{"formula": "KRbTe", "sg": "F-43m", "xc": "DFT-LDA", "computed bandgap energy [eV]": 1.95}
{"formula": "MgRhCu2", "sg": "I-4m2", "case": "on the lattice of MgAgCu2", "xc": "DFT (PBEsol)", "computed bandgap energy [eV]": 0.00}
{"formula": "ordered Ba0.5Ca0.5O", "sg": "Pmma", "xc": "CAM-B3LYP", "computed bandgap energy [eV]": 6.76}
{"formula": "SnPt2S2Se4", "sg": "C2/m", "xc": "HSE06+D3(BJ)", "computed bandgap energy [eV]": 0.49}
{"formula": "AuBiTe2", "sg": "R-3m", "xc": "hybrid DFT (HSE06)", "computed bandgap energy [eV]": 0.00}
{"formula": "LaCoSi3", "sg": "I4mm", "xc": "hybrid DFT (HSE06)", "computed bandgap energy [eV]": 0.00}
{"formula": "CaBi2HfO6", "sg": "R3", "case": "-3.6% equibiaxial strain in (0001), other strain components zero", "xc": "hybrid DFT (HSE06)", "computed bandgap energy [eV]": 4.27}
{"formula": "CaGeF6", "sg": "R-3m", "xc": "PBE0", "computed bandgap energy [eV]": 8.95}
{"formula": "Mn2FeCo3Si6", "sg": "C2/m", "xc": "hybrid DFT (HSE06)", "computed bandgap energy [eV]": 0.00}
{"formula": "PbGaAlTe4", "sg": "P4/nbm", "xc": "hybrid DFT (HSE06)", "computed bandgap energy [eV]": 0.87}
{"formula": "RuPt", "sg": "P4/mmm", "xc": "HSEsol", "computed bandgap energy [eV]": 0.00}
{"formula": "RhPdAg4", "sg": "Pmmm", "xc": "WC", "computed bandgap energy [eV]": 0.00}
{"formula": "Ca4AsP11", "sg": "P1", "case": "+2% biaxial strain in the (100) plane, other dimensions held", "xc": "hybrid DFT (HSE06)", "computed bandgap energy [eV]": 1.81}
{"formula": "Hf2WAl3", "sg": "R-3m", "case": "+3% uniaxial strain along [0001]", "xc": "hybrid DFT (HSE06)", "computed bandgap energy [eV]": 0.00}
{"formula": "Sr4PbTe5", "sg": "I4/m", "xc": "HSE12s", "computed bandgap energy [eV]": 2.33}
{"formula": "MgGa2", "sg": "Fd-3m", "xc": "hybrid DFT (HSE06)", "computed bandgap energy [eV]": 0.00}
{"formula": "Li3Mg2BiO6", "sg": "C2/m", "xc": "HISS+SOC", "computed bandgap energy [eV]": 4.96}
{"formula": "Pb3GeS4", "sg": "Amm2", "case": "keeping the Pb3SnS4 lattice", "xc": "TPSS", "computed bandgap energy [eV]": 1.21}
{"formula": "caesium silver bismuth bromide double perovskite", "case": "at p = 6 GPa", "xc": "HSE03", "computed bandgap energy [eV]": 1.65, "experimental value": "Cs2AgBiBr6 (double perovskite, Fm-3m): band gap = 2.19 eV (earlier high-pressure experiment)"}
{"formula": "Ta2SiC", "sg": "Immm", "xc": "HISS", "computed bandgap energy [eV]": 0.00}
{"formula": "SrPb2SnTe4", "sg": "P2/m", "case": "keeping the CaPb2SnTe4 lattice", "xc": "optPBE-vdW", "computed bandgap energy [eV]": 0.72}
{"formula": "K2CdSnS4", "sg": "I-42m", "case": "+1.5% equibiaxial strain in (110)", "xc": "SCAN0", "computed bandgap energy [eV]": 4.10, "experimental value": "unstrained K2CdSnS4 (monoclinic): band gap = 2.2 eV"}
{"formula": "AlBN2", "sg": "P-4m2", "xc": "B3PW91", "computed bandgap energy [eV]": 4.36}
{"formula": "antiperovskite Ti3AlC", "xc": "optB88-vdW", "computed bandgap energy [eV]": 0.00}
{"formula": "BaSr5O2S4", "sg": "Cm", "xc": "evGW@r2SCAN", "computed bandgap energy [eV]": 4.40}
{"formula": "ZrRu4Al3", "sg": "P4/mmm", "xc": "DFT (PBEsol)", "computed bandgap energy [eV]": 0.00}
{"formula": "magnesium boronitride (Mg3BN3)", "sg": "P6_3/mmc", "case": "-0.75% equibiaxial strain in (0001)", "xc": "hybrid DFT (HSE06)", "computed bandgap energy [eV]": 2.68}
{"formula": "Na2InGaH4", "sg": "Amm2", "xc": "QSGW", "computed bandgap energy [eV]": 2.35}
{"formula": "MgCdZn3Se5", "sg": "R3m", "xc": "DFT-LDA", "computed bandgap energy [eV]": 0.94}
{"formula": "BaAuIn3", "sg": "I4mm", "case": "+2% equibiaxial strain in (110), other strain components zero", "xc": "DFT (r2SCAN)", "computed bandgap energy [eV]": 0.00}
{"formula": "HfZrTi2S8", "sg": "P3m1", "case": "uniaxially strained by -3% along [11-20], zero transverse strain", "xc": "HSE06+D3(BJ)", "computed bandgap energy [eV]": 0.80}
{"formula": "HfTi2C3", "sg": "P-3m1", "case": "at p = 15 GPa", "xc": "hybrid DFT (HSE06)", "computed bandgap energy [eV]": 0.00}